According to HSE06, delafossite AgScO2 [R-3m] has a computed least direct gap of 4.16 eV, a computed band gap with spin-orbit coupling of 3.53 eV, a density of 5.54 g/cm³ and an energy above competing phases of -28 meV/atom. In experiments on AgScO2 (R-3m), the optical gap is 3.8 eV (powder, diffuse reflectance). At the HSE06 level, a neutral O vacancy in SrGa2B2O7 [Cmcm] shows a change of the net moment by a vacancy of 0.00 μB. According to HSE06, MoSiO5 [C2/c] has a computed least direct gap of 3.78 eV, a computed band gap with spin-orbit coupling of 3.70 eV, a density of 3.85 g/cm³ and an energy above competing phases of 214 meV/atom. At the r2SCAN level, a D019 MoIr3(0001) slab shows a surface energy of 2.7 J/m2. At the r2SCAN level, ordered CdTe0.2S0.8 [I-4] shows a density of 5.01 g/cm³, an energy above competing phases of 18 meV/atom and a cohesive energy of 2.69 eV/atom. According to r²SCAN+rVV10, Sr3AlAs3 [Cmce] has a formation energy of -1.3 eV/atom. At the the study of doping limits (r²SCAN, against HSE06's band edges) level, NaErTi2O6 [Pmn21] shows a n-type doping limit below the conduction-band bottom of 0.31 eV and a p-type doping limit above the valence-band top of 2.39 eV. According to G0W0@r²SCAN, TiFeCoAl [F-43m] has a computed band gap by G0W0 of 0.56 eV.